First-principles data

Al5P4As in I-4m2 by PET-OMAD-S+D3(BJ) (machine-learned potential) -> atomic volume 20.4 Å³/atom
BiTi$_{2}$V in P4/mmm by PET-OMat-S (machine-learned potential) -> atomic volume 18.1 Å³/atom
GeSi5N8 in F-43m, +1.6% uniaxial strain along [111] by r²SCAN+D3(BJ)-ATM -> atomic volume 8.6 Å³/atom
ZrTiFeAl3 in R3m by PET-OMat-S (machine-learned potential) -> atomic volume 16.0 Å³/atom
AgAuInNi in I$\bar{4}$m2 by MACE-MPA-0 (machine-learned potential) -> atomic volume 16.8 Å³/atom
La2Ir2Ni in C2/m by r²SCAN -> atomic volume 21.0 Å³/atom
CsKMg$_{4}$P$_{4}$Rb$_{2}$ in I4mm by r²SCAN -> atomic volume 27.1 Å³/atom
HfZrGe in P4/nmm by HSE -> atomic volume 19.7 Å³/atom
AlSc$_{3}$ in I4/mmm by OFR2 -> atomic volume 21.4 Å³/atom
CsRbLi4Sb2 in Pmm2 by HSE -> atomic volume 30.8 Å³/atom
CoIr$_{2}$Ta in I$\bar{4}$m2 by rMS-RPBEl -> atomic volume 13.9 Å³/atom
BiCuSr in P6$_{3}$/mmc by GGA-PBEsol -> atomic volume 26.8 Å³/atom
MgPb2SnTeS3 in Pm by PET-OMat-S (machine-learned potential) -> atomic volume 27.1 Å³/atom
Bi$_{2}$Ga$_{2}$InP in I$\bar{4}$m2 by PET-OMat-S (machine-learned potential) -> atomic volume 30.9 Å³/atom
Mg2SiO4 in Fd-3m by r²SCAN -> atomic volume 9.3 Å³/atom; vs expt.: volume 9.36 Å³/atom (diffraction)
Ag$_{2}$AlLi in Fm$\bar{3}$m by HSE -> atomic volume 15.8 Å³/atom; vs expt.: volume 15.74 Å³/atom (diffraction)
Au$_{2}$CrInO$_{4}$ in C2/m by PET-OMat-S (machine-learned potential) (remark: not the ground state) -> atomic volume 14.0 Å³/atom
GeTe2 in I4/mmm by rVV10 -> atomic volume 31.5 Å³/atom
N in C2221 by vdW-DF3-opt1 -> atomic volume 19.3 Å³/atom
Heusler ScPd2Sn in Fm-3m by r²SCAN+SOC -> atomic volume 17.5 Å³/atom; vs expt.: volume 17.19 Å³/atom (diffraction)
phi-AgIn$_{2}$, -1% (001) biaxial strain by GGA-PBEsol -> atomic volume 21.5 Å³/atom; vs expt.: unstrained AgIn2 (I4/mcm): volume 22.17 Å³/atom (diffraction)
Mo2TiSi3 in Amm2 by GGA-PBEsol -> atomic volume 14.0 Å³/atom
AlB$_{6}$Nb$_{2}$ in P6/mmm by r²SCAN -> atomic volume 8.9 Å³/atom
Ca$_{2}$GaPd$_{3}$ in R$\bar{3}$m by MS-B86bl -> atomic volume 19.1 Å³/atom
MgRh$_{2}$ZnZr$_{2}$ in Imma by HSEsol -> atomic volume 16.6 Å³/atom
Se$_{6}$Sn$_{2}$Zr in R$\bar{3}$, -3.6% (0001) biaxial strain by rVV10 -> atomic volume 26.2 Å³/atom
ordered Si$_{0.5}$Ge$_{2.5}$P$_{4}$ in Cc by PET-MAD-S 1.6 (machine-learned potential) -> atomic volume 22.0 Å³/atom
CaZnOS (calcium zinc oxysulfide) in P6$_{3}$mc, [11$\bar{2}$0] axis strained uniaxially by -0.75% by SCAN+rVV10 -> atomic volume 17.0 Å³/atom
HfAu4 in I4/m, -0.5% uniaxial strain along [001] by GGA-PBEsol -> atomic volume 17.4 Å³/atom
perovskite lanthanum yttrium oxide, at 9 GPa by r²SCAN -> atomic volume 14.4 Å³/atom
RhAuAg4 in Pmmm by N12 -> atomic volume 16.5 Å³/atom
AsGa$_{3}$InP$_{3}$ in R3m, -1% (0001) biaxial strain by GFN1-xTB (tight binding) -> atomic volume 23.1 Å³/atom